DFT results

[r2SCAN meta-GGA] NiSbAs in Pmn21: net moment = 0.00 μB per atom
[r2SCAN meta-GGA] ilmenite NaSbO3 in R-3: volume = 13.0 Å³ per atom [experimental value: volume = 12.92 Å³/atom (diffraction)]
[r²SCAN+rVV10] Sc3GeN2 in P63/mmc, (10-11)-oriented surface: surface energy = 1.85 J/m²
[r²SCAN+rVV10] Ag2HgGeSe4 in I-4: energy of formation = -0.23 eV per atom
[r2SCAN meta-GGA] Lu5Si3 in P63/mcm: volume = 22.4 Å³ per atom [experimental value: volume = 22.35 Å³/atom (diffraction)]
[r2SCAN meta-GGA] D022 TaGa3: volume = 15.6 Å³ per atom [experimental value: volume = 16.05 Å³/atom (diffraction)]
[r2SCAN meta-GGA] Bi6IO12 in R-3: volume = 15.9 Å³ per atom
[r2SCAN meta-GGA] GeV4Se4S4 in F-43m (remark: not an altermagnet): spin polarisation of a current along its best direction = 0.00 %, largest altermagnetic splitting = 0.00 eV, mean altermagnetic splitting = 0.000 eV
[r2SCAN meta-GGA] Co2MnGe in Fm-3m: shear modulus = 108 GPa, Young's modulus = 277 GPa
[HSEsol] zircon-type lutetium orthovanadate in I41/amd: net moment = 0.00 μB per atom
[r2SCAN meta-GGA] BaInPb in P63/mmc: shear modulus = 20.3 GPa, Young's modulus = 50 GPa
[r²SCAN with spin-orbit coupling, self-consistent] MnIr2Al4 in R-3m: self-consistent anisotropy constant K in r2SCAN = -3.25 MJ/m³, self-consistent anisotropy energy per magnetic atom in r2SCAN = -2.112 meV
[r2SCAN meta-GGA] Mn2VGa in Fm-3m, (210)-oriented surface: surface energy = 1.85 J/m²
[r²SCAN, at 300 K with vibrations] ferrite (iron): volume at 300 K with vibrations by r2SCAN = 11.92 Å³ per atom [experimental value: volume = 11.78 Å³/atom (diffraction)]
[r2SCAN meta-GGA] Li2BeGeS4 in I-42m: bulk modulus = 55 GPa
[AFQMC on cohesion (against r²SCAN)] Li2CdO2 in P-3m1: correction by AFQMC to the cohesive energy = 0.04 eV per atom
[r2SCAN meta-GGA] Hf3GeC2 in P63/mmc: bulk modulus = 185 GPa
[r²SCAN+rVV10] As16S17 in P1, (110)-oriented surface: surface energy = 0.15 J/m²
[r2SCAN meta-GGA] α-LiFeO2-type lithium indium oxide: energy of formation = -1.95 eV per atom
[r2SCAN meta-GGA] FeIr3 in P-6m2: density = 19.05 g/cm³, energy above competing phases = 113 meV/atom, cohesive energy = 6.51 eV/atom, states at Fermi level = 0.95 per eV per atom [experimental value: FeIr3 (chengdeite, Pm-3m): density = 19.3 g/cm³ (X-ray density)]
[r2SCAN meta-GGA] RuP3 in P-1: bulk modulus = 170 GPa
[HSE06 with spin-orbit coupling] AgBi5Nb4O18 in Cm: excess of the least direct gap over the band gap by HSE06 with spin-orbit coupling = 0.23 eV, narrowing of HSE06's band gap by spin-orbit coupling = 0.23 eV
[HSE06 hybrid DFT] V6O13 (hexavanadium tridecaoxide) in C2: calculated least direct gap = 2.11 eV, density = 3.92 g/cm³, energy above competing phases = 16 meV/atom [experimental value: V6O13 (C2/m): density = 3.92 g/cm³]
[r2SCAN meta-GGA] double perovskite barium iron molybdate in Fm-3m: energy of formation = -2.58 eV per atom